First-principles data

Compound  Symmetry  Case  Method  Volume per atom [Å³/atom]  lab value
AuBaP  P6₃/mmc  -  DFT (PBEsol)  24.8  -
Rh₂Ti  Cmmm  -0.5% (001) biaxial strain  BEEF-vdW  14.6  -
PbZrBa₂O₆  I4/m  -  r2SCAN+rVV10  15.1  -
Ni₈CrV  P4/m  -  hybrid DFT (HSE06)  10.6  -
TiHgCu₂S₄  I-42m  -  PBE0  20.4  -
Ir₃RuHf₂Y₂  I4mm  -  HSEsol  18.0  -
Ge₄SnSSe₄  R3m  -  hybrid DFT (HSE06)  23.8  -
Co₂NbZr₂  Immm  -  DFT (r2SCAN)  16.8  -
NiMoHfSi₂  I-4m2  -  r2SCAN+rVV10  14.9  -
ordered AlAs₀.₅Sb₀.₅  P3m1  -  r2SCAN+rVV10  25.9  -
GaAl2N2P  Cm  -  HSE12s  13.5  -
Hf₃Te₂  I4/mmm  -  SCAN+rVV10  24.6  -
Ga3AlN3Sb  Amm2  -  DFT (r2SCAN)  14.6  -
TiMoN2  I41/amd  -  DFT (r2SCAN)  9.8  -
Sc8Zr2ZnHg  I4/mmm  -2% uniaxial strain along [110]  DFT (PBEsol)  21.8  -
ordered Sn₀.₃Si₀.₇  I-4m2  -  DFT (r2SCAN)  24.0  -
BiAgBaSr  F-43m  -  DFT (r2SCAN)  34.9  -
WZ InP  -  under uniaxial strain of -0.75% in the [1-100] direction  PET-MAD-S 1.6 (machine-learned potential)  25.6  unstrained InP (F-43m): volume = 25.27 Å³/atom (diffraction)
Ru₆WTa  P4/mmm  -  DFT (PBEsol)  14.1  -
Ni₂As  P4/nmm  -  DFT (PBEsol)  12.2  -
TiTaWPt  P4mm  -  MACE-MPA-0 (machine-learned potential)  16.4  -
CdZnAg₂Au₄  I4/mmm  -  PET-MAD-S 1.6 (machine-learned potential)  17.5  -
Sr₂SbSnAs  P2₁/m  -  DFT (r2SCAN)  34.7  -
Al₂MgPt₉  P-3m1  -  PET-OMat-S (machine-learned potential)  15.2  -